First-principles data

Calculations on MgAl4 (C2/m) with PET-OMAD-S (machine-learned potential) yield a VRH shear modulus G of 32.43 GPa and a polycrystalline Young's modulus (Hill) of 84.47 GPa. Calculations on the W-Mo compound W6Mo (No. 12) with PET-OMat-S (machine-learned potential) yield a VRH shear modulus G of 139.2 GPa, a polycrystalline Young's modulus (Hill) of 359.5 GPa, a ν_VRH of 0.291, a polycrystalline longitudinal sound velocity of 5.175 km/s, a transverse acoustic velocity vT in polycrystalline form of 2.808 km/s and a ΘD (elastic) of 369.3 K. Calculations on niobium molybdenum boride (NbMoB4) (No. 71) with PET-OMAD-S (machine-learned potential) yield a VRH shear modulus G of 178.1 GPa, a polycrystalline Young's modulus (Hill) of 438.9 GPa, a highest Gamma-point phonon wavenumber of the calculated cell of 821.1 cm^-1, a mixing enthalpy with respect to P6/mmm NbB2 and P6/mmm MoB2 of 5.203 meV/atom, a ν_VRH of 0.232 and a polycrystalline longitudinal sound velocity of 8.387 km/s. Calculations on AsIn3P2 (No. 119) with PBEsol yield a VRH shear modulus G of 30.25 GPa, a polycrystalline Young's modulus (Hill) of 78.24 GPa, an elastic constant C11 of 110.3 GPa, an elastic constant C12 of 29.11 GPa, an elastic constant C13 of 49.85 GPa and an elastic constant C33 of 89.37 GPa. With PET-OMAD-S (machine-learned potential), we obtain for BeP2Si (No. 160) a VRH shear modulus G of 58.29 GPa, a polycrystalline Young's modulus (Hill) of 143.9 GPa, an elastic constant C11 of 177.9 GPa, an elastic constant C12 of 59.25 GPa, an elastic constant C13 of 38.36 GPa and an elastic constant C33 of 185.0 GPa. Calculations on ordered Si0.5Ge2.5N4 (No. 82) with PBE yield a VRH shear modulus G of 106.8 GPa, a polycrystalline Young's modulus (Hill) of 270.4 GPa, a highest Gamma-point phonon wavenumber of the calculated cell of 844.1 cm^-1, a mixing enthalpy with respect to I-43d Si3N4 and I-43d Ge3N4 of 3.972 meV/atom, a ν_VRH of 0.267 and a HV (empirical estimate) of 16.12 GPa. With SevenNet-0 (machine-learned potential), we obtain for Al2CTe (No. 160) a VRH shear modulus G of 18.67 GPa, a polycrystalline Young's modulus (Hill) of 46.82 GPa, an elastic constant C11 of 98.63 GPa, an elastic constant C12 of 33.28 GPa, an elastic constant C13 of 12.68 GPa and an elastic constant C33 of 29.00 GPa. With MACE-MPA-0 (machine-learned potential), we obtain for molybdenum chromium boride (MoCr3B4) (No. 38) a VRH shear modulus G of 224.8 GPa and a polycrystalline Young's modulus (Hill) of 545.2 GPa. With PBEsol, we obtain for AsB2Sb (No. 115) a VRH shear modulus G of 102.5 GPa, a polycrystalline Young's modulus (Hill) of 239.4 GPa, a mixing enthalpy with respect to F-43m BSb and F-43m BAs of 59.23 meV/atom, a ν_VRH of 0.167, a polycrystalline longitudinal sound velocity of 6.666 km/s and a transverse acoustic velocity vT in polycrystalline form of 4.214 km/s. Calculations on Ge2MgN8Si2Zn3 (No. 1) with PET-MAD-S 1.6+D3(BJ) (machine-learned potential) yield a VRH shear modulus G of 110.0 GPa, a polycrystalline Young's modulus (Hill) of 276.1 GPa, a highest Gamma-point phonon wavenumber of the calculated cell of 876.6 cm^-1 and a mixing enthalpy with respect to Pc Mg2GeSiN4 and Pc Zn2GeSiN4 of 1.220 meV/atom. Calculations on BiSbSeTe2 (No. 160) with PET-OMat-S+D3(BJ) (machine-learned potential) yield a VRH shear modulus G of 22.00 GPa, a polycrystalline Young's modulus (Hill) of 56.52 GPa, an elastic constant C11 of 81.97 GPa, an elastic constant C12 of 25.84 GPa, an elastic constant C13 of 33.02 GPa and an elastic constant C33 of 52.24 GPa. With PET-OMAD-S (machine-learned potential), we obtain for Ge4N8SiSn (No. 6) a VRH shear modulus G of 66.20 GPa, a polycrystalline Young's modulus (Hill) of 171.8 GPa, a ν_VRH of 0.297 and a HV (empirical estimate) of 9.997 GPa. Calculations on scandium indium gallium nitride (Sc3InGaN5) (No. 8) with SevenNet-0 (machine-learned potential) yield a VRH shear modulus G of 100.4 GPa, a polycrystalline Young's modulus (Hill) of 257.3 GPa and a highest Gamma-point phonon wavenumber of the calculated cell of 562.1 cm^-1. Calculations on zirconium tungsten nitride (ZrWN2) (No. 174) with PET-MAD-S 1.6 (machine-learned potential) yield a VRH shear modulus G of 151.4 GPa, a polycrystalline Young's modulus (Hill) of 385.4 GPa, an elastic constant C11 of 450.4 GPa, an elastic constant C12 of 201.4 GPa, an elastic constant C13 of 171.1 GPa and an elastic constant C33 of 557.7 GPa. With PET-OMat-S (machine-learned potential), we obtain for zirconium nickel germanide (ZrNiGe2) (No. 31) a VRH shear modulus G of 37.59 GPa and a polycrystalline Young's modulus (Hill) of 100.5 GPa. With PBE, we obtain for Al2As2GaInSb2 (No. 6) a VRH shear modulus G of 27.59 GPa, a polycrystalline Young's modulus (Hill) of 69.77 GPa, a highest Gamma-point phonon wavenumber of the calculated cell of 329.7 cm^-1, a mixing enthalpy with respect to Pm InAlAsSb and Pm GaAlAsSb of 29.64 meV/atom, a ν_VRH of 0.264 and a HV (empirical estimate) of 4.166 GPa. Calculations on AlGa3In2N8Sc2 (No. 12) with PET-MAD-S 1.6 (machine-learned potential) yield a VRH shear modulus G of 117.3 GPa, a polycrystalline Young's modulus (Hill) of 299.9 GPa, a highest Gamma-point phonon wavenumber of the calculated cell of 667.0 cm^-1, a mixing enthalpy with respect to Imma ScInAl2N4 and Imma ScInGa2N4 of 4.412 meV/atom, a ν_VRH of 0.278 and a polycrystalline longitudinal sound velocity of 7.596 km/s. Calculations on yttrium gallium indium nitride (YGaInN3) (No. 9) with PET-MAD-S 1.6+D3(BJ) (machine-learned potential) yield a VRH shear modulus G of 53.12 GPa, a polycrystalline Young's modulus (Hill) of 141.9 GPa and a highest Gamma-point phonon wavenumber of the calculated cell of 669.4 cm^-1. Calculations on Pb3S5SeTa3 (No. 157) with PET-OMat-S (machine-learned potential) yield a VRH shear modulus G of 20.09 GPa, a polycrystalline Young's modulus (Hill) of 54.43 GPa, a highest Gamma-point phonon wavenumber of the calculated cell of 372.8 cm^-1 and a mixing enthalpy with respect to P-6m2 TaPbSe2 and P-6m2 TaPbS2 of 1.306 meV/atom. Measurements on CuY (Pm-3m) find a C11 of 116 GPa, a C12 of 48.4 GPa (300 K, experiment quoted from Morris et al. 2004), a C44 of 32.3 GPa (300 K, experiment quoted from Morris et al. 2004) and a Poisson's ratio of 0.3 (from measured elastic constants). Calculations on B2 CuY with PET-OMAD-S (machine-learned potential) yield a VRH shear modulus G of 33.67 GPa, a polycrystalline Young's modulus (Hill) of 87.45 GPa, an elastic constant C11 of 111.9 GPa, an elastic constant C12 of 52.63 GPa, an elastic constant C44 of 36.68 GPa and a ν_VRH of 0.299. Calculations on zirconium titanium niobium nitride (ZrTiNbN3) (No. 44) with MACE-MPA-0 (machine-learned potential) yield a VRH shear modulus G of 90.02 GPa, a polycrystalline Young's modulus (Hill) of 242.8 GPa, a ν_VRH of 0.349, a polycrystalline longitudinal sound velocity of 7.494 km/s, a transverse acoustic velocity vT in polycrystalline form of 3.612 km/s and a ΘD (elastic) of 543.7 K. Calculations on Cs2Pb2Sn2O7 (P-3) with MACE-MPA-0 (machine-learned potential) yield a VRH shear modulus G of 11.52 GPa, a polycrystalline Young's modulus (Hill) of 29.93 GPa, an elastic constant C11 of 60.47 GPa, an elastic constant C12 of 22.94 GPa, an elastic constant C13 of 11.99 GPa and an elastic constant C33 of 28.43 GPa. As measured, Ta (Im-3m) has a shear modulus of 66.4 GPa, a Young's modulus of 186.2 GPa (bcc), a C11 of 261 GPa (bcc, single crystal, 300 K, adiabatic), a C12 of 157.4 GPa (single crystal, 298 K) and a C44 of 82.5 GPa (at 25 °C, by ultrasonic pulse superposition, on a single crystal). With PET-MAD-S 1.6 (machine-learned potential), we obtain for Ta (Im-3m) a VRH shear modulus G of 35.75 GPa, a polycrystalline Young's modulus (Hill) of 98.62 GPa, an elastic constant C11 of 166.5 GPa, an elastic constant C12 of 121.1 GPa and an elastic constant C44 of 48.48 GPa. With PET-OMAD-S (machine-learned potential), we obtain for Ta2Mo2CN3 (P3m1) a VRH shear modulus G of 189.3 GPa, a polycrystalline Young's modulus (Hill) of 475.5 GPa, an elastic constant C11 of 530.2 GPa, an elastic constant C12 of 198.4 GPa, an elastic constant C13 of 202.2 GPa and an elastic constant C33 of 673.9 GPa.